compound & symmetry & system & experimental value & theory & remark & result \\
\hline
cubic BN(110) & - & t$_{film}$ = 7.6 Å & - & non-SCC DFTB+LJ (tight binding) & - & surface formation energy 1.7 J/m² \\
2H-WSSe & #186 & 2D sheet, number of layers: 3 & - & DFT-r2SCAN & doubtful & IP 3.8 eV \\
Na$_3$PSe$_4$ & #114 & - & - & PET-OMAD-S (machine-learned potential) & - & formation energy per atom -0.7 eV per atom \\
GaAlPSb & #160 & neutral Ga-on-P antisite defect (Ga$_{P}$), supercell of 28 atoms & - & RPBE & - & density of states N(E) averaged over approximately E$_F$ ± 0.4 eV 0.217 states/eV per atom \\
HfZrGeSiO$_8$ & #82 & - & - & DFT-PBE & - & formation energy per atom -2.8 eV per atom \\
Cd2Cl3Br & P3m1 & Se substituting for Br, 1 in 4 & - & PBE+D3(BJ) & doubtful: the moment doesn't fit the electron count, so bands are partly filled on this k-mesh & total spin magnetic moment of the cell 0.778 Bohr magnetons; maximum site-projected spin moment 0.347 Bohr magnetons \\
clausthalite (PbSe) & - & (001) face, t$_{film}$ = 15.3 Å & - & DFT-PBE & doubtful: it includes the strain energy of another functional's geometry & surface formation energy 0.2 J/m² \\
Ca$_2$SbCl & #156 & - & - & DFT-PBEsol & - & effective mass of electrons 0.34 m_0 \\
AgLiCl$_2$(10-10) & #166 & t$_{film}$ = 7.5 Å & - & DFT-PBE & - & IP 6.3 eV \\
MgZn$_3$O$_4$(11-20) & #160 & t$_{film}$ = 8.1 Å & MgZn3O4 (alloy, P63mc): band gap = 3.83 eV (film, optical absorption) & DFT (LDA) & - & calculated min. direct gap 1.534 eV \\
Cd$_2$Hg$_3$Se$_2$Te$_3$ & #8 & neutral F interstitial (F$_{i}$), 30-atom supercell, elemental reference states & - & DFT-r2SCAN & doubtful: it includes the strain energy of another functional's geometry & formation energy -2.2 eV \\
Si$_3$Ge$_7$ & #160 & neutral Si self-interstitial (Si$_{i}$), 40-atom cell, Si-rich growth conditions & - & DFT-PBEsol & doubtful & formation energy 3.1 eV \\
PtAl & - & (110) surface slab, roughly 13 Å in thickness, outermost Al sites occupied by Ga & - & DFT-PBE & - & work function φ 4.8 eV \\
WMoSi$_4$ & - & (100) surface slab, thickness ≈ 8 Å, indexed as {001} in the underlying tetragonal cell, Ge substituted for the outermost Si & - & DFT-PBEsol & - & density of states N(E) averaged over approximately E$_F$ ± 0.2 eV 0.530 states/eV per atom \\
NbSi$_2$C$_3$ & #146 & - & - & DFT-r2SCAN & - & density of states N(E) averaged over approximately E$_F$ ± 0.4 eV 0.229 states/eV per atom \\
TiCr$_3$Fe$_4$S$_8$ & #164 & - & - & SevenNet-l3i5 (machine-learned potential) & not the ground state; doubtful: it relaxed to a cell whose proportions differ from the given one's by over 8% & G$_{VRH}$ 62.88 GPa; E$_{Hill}$ 163.4 GPa; c$_{11}$ 165.2 GPa; c$_{12}$ 79.33 GPa; c$_{13}$ 136.2 GPa; c$_{33}$ 322.8 GPa \\
monoclinic GaAlO$_3$(100) & #12 & t$_{film}$ = 17.7 Å & - & DFT-PBEsol & - & surface formation energy 0.6 J/m² \\
Ra & - & (110) surface slab, roughly 11 Å in thickness, outermost Ra sites occupied by Ba & - & DFT-PBEsol & - & density of states N(E) averaged over approximately E$_F$ ± 0.2 eV 1.125 states/eV per atom \\
BaSrHfSnO$_6$ & #10 & - & - & DFT (LDA) & - & calculated band gap E$_g$ 3.4 eV \\
MnZnTe2 & R3m & (11-20) surface, 6.5 Å film & - & DFT-PBE & not the ground state & electron affinity χ 4.4 eV \\
1T-TaS$_2$ & - & - & - & DFT (LDA) & - & density of states N(E) averaged over approximately E$_F$ ± 0.2 eV 0.471 states/eV per atom; mean Fermi speed 5.547 10⁵ m/s \\
Co$_2$PdNi$_2$(110) & #107 & t$_{film}$ = 3.5 Å & - & DFT (LDA) & - & density of states N(E) averaged over approximately E$_F$ ± 0.2 eV 1.313 states/eV per atom; spin polarization P close to the Fermi level -75.10 %; maximum site-projected spin moment 1.869 Bohr magnetons \\
L10 CoNi & - & - & - & SevenNet-0 (machine-learned potential) & - & V/N 11 Å³/atom \\
CoPtNi & #129 & - & - & SevenNet-0 (machine-learned potential) & - & compression modulus 252 GPa \\